{"compound": "lithium barium titanium nitride Li4Ba3Ti2N6", "space_group": "P2_1/c", "method": "r²SCANh", "calculated bandgap [eV]": 2.25}
{"compound": "Cs3CoFeO5", "space_group": "Ama2", "method": "r²SCAN+U", "density ρ [g/cc]": 4.52, "energy above the convex hull of competing phases [meV/atom]": 56}
{"compound": "BaSr3Sb2O", "space_group": "I4mm", "method": "hybrid DFT (HSE06)", "calculated bandgap [eV]": 1.38}
{"compound": "α-NaNH2", "space_group": "Fddd", "method": "DFT (r2SCAN)", "net magnetization [μB per atom]": 0.00}
{"compound": "CuGa2AsTe2", "space_group": "I-4m2", "method": "hybrid DFT (HSE06)", "mean atomic volume [Å³/atom]": 26.0}
{"compound": "potassium sodium antimonide KNa2Sb", "space_group": "Fm-3m", "system": "compare: mixture", "method": "RPBE against the same mixture", "RPBE reaction energy for formation from the competing phases [meV/atom]": 17}
{"compound": "lead lanthanum iodide PbLa4I5", "space_group": "C2/m", "method": "DFT (PBE)", "density ρ [g/cc]": 5.58, "energy above the convex hull of competing phases [meV/atom]": 13, "cohesive energy per atom [eV atom⁻¹]": 3.87, "density of states at the Fermi level [per eV per atom]": 0.63}
{"compound": "NaLu2NbO6", "space_group": "Pnnm", "method": "hybrid DFT (HSE06)", "calculated bandgap [eV]": 5.00}
{"compound": "Sr2CuO2F2", "space_group": "Cmce", "method": "DFT (r2SCAN)", "density ρ [g/cc]": 5.17, "energy above the convex hull of competing phases [meV/atom]": 51, "cohesive energy per atom [eV atom⁻¹]": 5.01}
{"compound": "Ba2CdScTe4I", "space_group": "Cmc2_1", "method": "DFT (r2SCAN)", "net magnetization [μB per atom]": 0.00}
{"compound": "KBaTa2O6", "space_group": "Fm-3m", "method": "DFT (r2SCAN)", "density ρ [g/cc]": 7.97, "cohesive energy per atom [eV atom⁻¹]": 6.65, "density of states at the Fermi level [per eV per atom]": 0.176}
{"compound": "barium iodide BaI8", "space_group": "Cmme", "method": "DFT (PBE)", "net magnetization [μB per atom]": 0.00}
{"compound": "CaPbCl4", "space_group": "I41/amd", "method": "DD-RSH-CAM with spin-orbit coupling", "calculated DD-RSH-CAM minimum direct gap minus fundamental gap [eV]": 0.55}
{"compound": "sodium lithium gold oxide Na4LiAu3O4", "space_group": "Fmm2", "method": "DFT (r2SCAN)", "ε∞ (r2SCAN)": 3.99}
{"compound": "cesium indium chromium selenide CsInCrSe3", "space_group": "Cmcm", "method": "r²SCAN+rVV10", "largest local moment [Bohr magnetons]": 3.61, "magnetic polarization J [T]": 0.00, "E(lowest non-FM order) − E(FM) [meV per magnetic atom]": -11}
{"compound": "K3As7", "space_group": "R3", "method": "HSE06, on r²SCAN's cells", "HSE06 gap pressure coefficient ∂Eg/∂p [meV per GPa]": -26.4}
{"compound": "LiInTe2", "space_group": "P-4m2", "method": "DFT (PBE)", "density ρ [g/cc]": 4.63, "energy above the convex hull of competing phases [meV/atom]": 8, "cohesive energy per atom [eV atom⁻¹]": 2.82, "measured": "LiInTe2 (tetragonal, I-42d): density = 4.87 g/cm³"}
{"compound": "MnTiF6", "space_group": "Fm-3m", "method": "DFT (r2SCAN)", "mean atomic volume [Å³/atom]": 15.5}
{"compound": "thallium aluminum telluride TlAlTe2", "space_group": "C2/m", "method": "r²SCAN+rVV10", "mean atomic volume [Å³/atom]": 33.2}
{"compound": "sodium gold antimonide Na5AuSb2", "space_group": "P6_3/mmc", "method": "DFT (r2SCAN)", "net magnetization [μB per atom]": 0.00}
{"compound": "rubidium iron oxide Rb3Fe2O6", "space_group": "Pm", "method": "r²SCAN+U", "density ρ [g/cc]": 3.84, "energy above the convex hull of competing phases [meV/atom]": 67}
{"compound": "potassium bismuth hafnium sulfide KBiHfS4", "space_group": "Pmma", "method": "r²SCAN+rVV10", "enthalpy of formation [eV atom⁻¹]": -1.31}
{"compound": "yttrium magnesium nitride Y2Mg3N4", "space_group": "P3m1", "method": "DFT (r2SCAN)", "mean atomic volume [Å³/atom]": 13.5}
{"compound": "Zr2SnN4", "space_group": "Fd-3m", "method": "DFT (r2SCAN)", "mean atomic volume [Å³/atom]": 13.6}
{"compound": "TlBa2SbO6", "space_group": "Fm-3m", "method": "PBEsol, harmonic", "lowest zone-centre optic phonon wavenumber calculated with PBEsol (negative when imaginary) [cm⁻¹]": -138, "highest Γ-point phonon frequency without LO-TO splitting (PBEsol) [cm⁻¹]": 714, "min ωph(q) over cell-doubling q (PBEsol, < 0 if imaginary) [cm⁻¹]": -116, "GGA-PBEsol frequency of the leading phonon instability (negative, 0 if absent) [cm⁻¹]": -138, "PBEsol highest phonon frequency ω_max [cm⁻¹]": 722, "octahedral rotation mode frequency in PBEsol (negative values denote imaginary frequencies) [cm⁻¹]": -138}
{"compound": "cadmium iron sulfide CdFeS2", "space_group": "P-4m2", "method": "DFT (r2SCAN)", "largest local moment [Bohr magnetons]": 3.28, "magnetic polarization J [T]": 0.00}
{"compound": "barium lanthanum selenide BaLa2Se4", "space_group": "I-42d", "method": "r²SCAN+rVV10", "density ρ [g/cc]": 6.13, "energy above the convex hull of competing phases [meV/atom]": -11, "cohesive energy per atom [eV atom⁻¹]": 5.45}
{"compound": "silver cobalt bromide Ag2CoBr4", "space_group": "I-42m", "method": "r²SCAN+rVV10", "net magnetization [μB per atom]": 0.00}
{"compound": "FeO", "space_group": "Pnma", "method": "r²SCAN+rVV10", "largest local moment [Bohr magnetons]": 3.35, "magnetic polarization J [T]": 0.00, "magnitude of the spin polarisation P at the Fermi energy [%]": 0.0, "E(lowest non-FM order) − E(FM) [meV per magnetic atom]": -46, "measured": "FeO (Fm-3m): ordered moment = 4.03 μB (for Fe, for the composition Fe₀.₉₉O, at 8 K, by neutron diffraction, on a powder)"}
{"compound": "Gd3AsO3", "space_group": "C2/m", "method": "DFT (r2SCAN)", "mean atomic volume [Å³/atom]": 18.3}
{"compound": "PtGaAl intermetallic", "space_group": "P4/nmm", "method": "DFT (r2SCAN)", "density ρ [g/cc]": 9.36, "cohesive energy per atom [eV atom⁻¹]": 4.85, "density of states at the Fermi level [per eV per atom]": 0.355}
{"compound": "manganese oxide MnO", "space_group": "Iba2", "method": "r²SCAN+U", "density ρ [g/cc]": 4.24, "energy above the convex hull of competing phases [meV/atom]": 60, "measured": "MnO (cubic, Fm-3m): density = 5.37 g/cm³ (298 K)"}